First-principles data

Crystal & Space group & Case & Theory & Remark & Result & observed \\
\hline
orthorhombic CaMgSi (calcium magnesium silicide) & No. 62 & - & PBE & - & unit cell dimension a 7.470 angstrom; length of lattice vector b 4.430 angstrom; lattice constant c 8.316 angstrom & a = 7.482, b = 4.432, c = 8.313 Å (on the paper's own axes) \\
tetragonal La$_{2}$O$_{2}$Te (lanthanum oxytelluride) & No. 139 & r²SCAN-relaxed geometry & LC-ωPBE & - & calculated band-gap energy 7.3 eV & - \\
orthorhombic Au$_{3}$Y & No. 59 & - & RPBE & - & cell volume per atom 21 A^3/atom & - \\
cubic AlZr$_{3}$ & No. 221 & - & vdW-DF3-opt2 & - & unit cell dimension a 4.349 angstrom & a = 4.37 Å (L1_2) \\
rhombohedral perovskite cesium germanium tribromide & - & - & r2SCAN & - & unit cell dimension a 7.944 angstrom; lattice constant c 10.102 angstrom & a = 7.905, c = 9.976 Å (powder X-ray diffraction) \\
Be & P63/mmc & - & r2SCAN & - & cohesive energy (E$_{c}$) 3.80 eV per atom & cohesive energy = 3.36 eV per atom (heat of atomization) \\
2-manganese tetraphosphide & No. 2 & - & BEEF-vdW & - & unit cell dimension a 5.122 angstrom; length of lattice vector b 5.846 angstrom; lattice constant c 5.879 angstrom; unit-cell parameter α 107.34 °; β 115.86 °; γ 93.74 ° & a = 5.861, b = 5.104, c = 5.836 Å (diffraction, on the paper's own axes) \\
hexagonal nickel monosulfide & - & - & PBE0 & in its own antiferromagnetic order & magnetic moment per atom 0.0 Bohr magnetons per atom & - \\